Simulation summary

HSE06+D3 predicts that Mo2BC [Cmcm] has an elastic stiffness c33 of 679 GPa, an elastic stiffness c44 of 208 GPa and an elastic stiffness c66 of 219 GPa.
r2SCAN gives cubic BaSnO₃ an elastic stiffness c33 of 292 GPa, an elastic stiffness c44 of 104 GPa and an elastic stiffness c66 of 104 GPa.
MS2 gives C15 YAl₂ an elastic stiffness c33 of 187 GPa, an elastic stiffness c44 of 59.0 GPa and an elastic stiffness c66 of 59.0 GPa.
r²SCAN+D3 predicts that apatite Ca₅(PO₄)₃F has an elastic stiffness c33 of 202 GPa, an elastic stiffness c44 of 34.8 GPa and an elastic stiffness c66 of 52.8 GPa. Experiment gives it a C33 of 177 GPa (fluorapatite, 298 K), a C44 of 44.3 GPa (fluorapatite, 298 K) and a C66 of 49.5 GPa (fluorapatite, single crystal, 298 K, natural crystal, ultrasonic pulse superposition).
optB88-vdW predicts that monoclinic Ca₄GdO(BO₃)₃ [Cm, #8] has an elastic stiffness c33 of 162 GPa, an elastic stiffness c44 of 27.6 GPa and an elastic stiffness c66 of 51.1 GPa.
optB88-vdW gives CuH [P63mc] an elastic stiffness c33 of 148 GPa, an elastic stiffness c44 of 31.6 GPa and an elastic stiffness c66 of 31.8 GPa.
optB88-vdW gives cubic Ca₃Cr₂Si₃O₁₂ [Ia-3d, #230] an elastic stiffness c33 of 292 GPa, an elastic stiffness c44 of 80.1 GPa and an elastic stiffness c66 of 80.1 GPa. In the lab, it shows a C44 of 84 GPa (uvarovite, garnet, single crystal, 298 K).
vdW-DF2 gives antifluorite Mg₂Pb an elastic stiffness c33 of 42.3 GPa, an elastic stiffness c44 of 19.2 GPa and an elastic stiffness c66 of 19.2 GPa. In the lab, it shows a C44 of 30.9 GPa.
r²SCAN+D4 gives alpha-As2Te3 [C2/m] an elastic stiffness c33 of 39.9 GPa, an elastic stiffness c44 of 33.2 GPa and an elastic stiffness c66 of 9.4 GPa.
PBE predicts that cubic RuO₂ [Pa-3, #205] has an elastic stiffness c33 of 462 GPa, an elastic stiffness c44 of 160 GPa and an elastic stiffness c66 of 160 GPa. Measurements on it find a C44 of 144 GPa (Brillouin scattering).
r²SCAN+D3 predicts that strontianite (SrCO₃) [Pnma, #62] has an elastic stiffness c33 of 112 GPa, an elastic stiffness c44 of 40.3 GPa and an elastic stiffness c66 of 29.2 GPa.
optB86b-vdW gives ferroelectric LiNbO₃ [R3c, #161] an elastic stiffness c33 of 231 GPa, an elastic stiffness c44 of 59.7 GPa and an elastic stiffness c66 of 69.5 GPa. Experimentally, LiNbO3 (R3c) has a C33 of 242.4 GPa (single crystal, constant electric field), a C44 of 60 GPa (single crystal, constant field) and a C66 of 75 GPa (single crystal, constant electric field).
PBE gives wurtzite AlN [P63mc] an elastic stiffness c33 of 352 GPa, an elastic stiffness c44 of 112 GPa and an elastic stiffness c66 of 123 GPa. Experimentally, it has a C33 of 395 GPa (hexagonal, single crystal, 298 K), a C44 of 124.6 GPa (single crystal, 300 K) and a C66 of 130 GPa.
PBEsol gives rock-salt AgBr an elastic stiffness c33 of 77.8 GPa, an elastic stiffness c44 of 6.9 GPa and an elastic stiffness c66 of 6.9 GPa. As measured, it has a C44 of 7.2 GPa (rock-salt, single crystal, 300 K).
PBEsol predicts that alpha-quartz-type GaAsO₄ has an elastic stiffness c33 of 90.4 GPa, an elastic stiffness c44 of 26.1 GPa and an elastic stiffness c66 of 14.8 GPa. Experimentally, it has a C33 of 103.5 GPa (single crystal, Brillouin spectroscopy), a C44 of 30.7 GPa (single crystal, Brillouin spectroscopy) and a C66 of 19.12 GPa (single crystal, Brillouin spectroscopy).
rev-vdW-DF2 gives D03 Fe₃Ga an elastic stiffness c33 of 204 GPa, an elastic stiffness c44 of 139 GPa and an elastic stiffness c66 of 139 GPa.
B3LYP gives perovskite YTiO₃ an elastic stiffness c33 of 289 GPa, an elastic stiffness c44 of 54.9 GPa and an elastic stiffness c66 of 82.0 GPa.
r²SCAN+D3 gives chalcopyrite-type ZnSiP₂ an elastic stiffness c33 of 152 GPa, an elastic stiffness c44 of 78.9 GPa and an elastic stiffness c66 of 76.7 GPa.
PBE+D3 predicts that rock-salt YbS [Fm-3m] has an elastic stiffness c33 of 193 GPa, an elastic stiffness c44 of 39.5 GPa and an elastic stiffness c66 of 39.5 GPa.
HSE06+D3 predicts that monoclinic Ga₂O₃ has an elastic stiffness c33 of 365 GPa, an elastic stiffness c44 of 58.1 GPa and an elastic stiffness c66 of 100 GPa.
MS2 gives Cr2AlC MAX phase [P63/mmc] an elastic stiffness c33 of 336 GPa, an elastic stiffness c44 of 132 GPa and an elastic stiffness c66 of 140 GPa.
vdW-DF2 gives NaCl-type LiBr an elastic stiffness c33 of 38.3 GPa, an elastic stiffness c44 of 19.8 GPa and an elastic stiffness c66 of 19.8 GPa. In experiments on LiBr (Fm-3m), the C44 is 19.3 GPa (rocksalt).
HSE06+D3 predicts that alpha-BiB3O6 [C2] has an elastic stiffness c33 of 140 GPa, an elastic stiffness c44 of 18.1 GPa and an elastic stiffness c66 of 77.9 GPa.
r²SCANh predicts that 1T-TiSe₂ has an elastic stiffness c33 of 22.7 GPa, an elastic stiffness c44 of 7.1 GPa and an elastic stiffness c66 of 43.3 GPa. When it is measured, the C33 is 39 GPa, the C44 is 14.3 GPa and the C66 is 39 GPa (trigonal, single crystal, inelastic neutron scattering).
optB88-vdW gives perovskite NaMnF₃ an elastic stiffness c33 of 91.4 GPa, an elastic stiffness c44 of 20.7 GPa and an elastic stiffness c66 of 26.4 GPa.
PBE+D3 gives γ-Ni₃₁Si₁₂ an elastic stiffness c33 of 330 GPa, an elastic stiffness c44 of 66.9 GPa and an elastic stiffness c66 of 79.4 GPa.
r²SCAN+U gives rhombohedral Cr₂O₃ [R-3c, #167] an elastic stiffness c33 of 355 GPa, an elastic stiffness c44 of 156 GPa and an elastic stiffness c66 of 109 GPa. When Cr2O3 (R-3c) is measured, the C33 is 362 GPa (eskolaite, 298 K) and the C44 is 159 GPa (single crystal).
PBE predicts that hcp Hf has an elastic stiffness c33 of 195 GPa, an elastic stiffness c44 of 53.3 GPa and an elastic stiffness c66 of 55.8 GPa. In experiments on it, the C33 is 197 GPa (hcp, single crystal), the C44 is 55.7 GPa (hexagonal, single crystal, 293 K) and the C66 is 51.9 GPa (hexagonal, single crystal, 298 K).
r2SCAN predicts that gadolinium gallium garnet (Gd₃Ga₅O₁₂) has an elastic stiffness c33 of 284 GPa, an elastic stiffness c44 of 88.9 GPa and an elastic stiffness c66 of 88.9 GPa. Measurements on Gd3Ga5O12 (Ia-3d) find a C44 of 90.4 GPa (garnet).
HSE06+D3 gives hexagonal close-packed Zn an elastic stiffness c33 of 77.6 GPa, an elastic stiffness c44 of 46.9 GPa and an elastic stiffness c66 of 90.4 GPa. In the lab, it shows a C33 of 62.1 GPa (single crystal), a C44 of 38.3 GPa (hcp, single crystal, 298 K) and a C66 of 67 GPa (hcp, single crystal, from (c11-c12)/2).
HSE06 predicts that hP12-WB₂ has an elastic stiffness c33 of 770 GPa, an elastic stiffness c44 of 254 GPa and an elastic stiffness c66 of 247 GPa.
OFR2 gives tetragonal Mo₂N an elastic stiffness c33 of 417 GPa, an elastic stiffness c44 of 46.2 GPa and an elastic stiffness c66 of 156 GPa.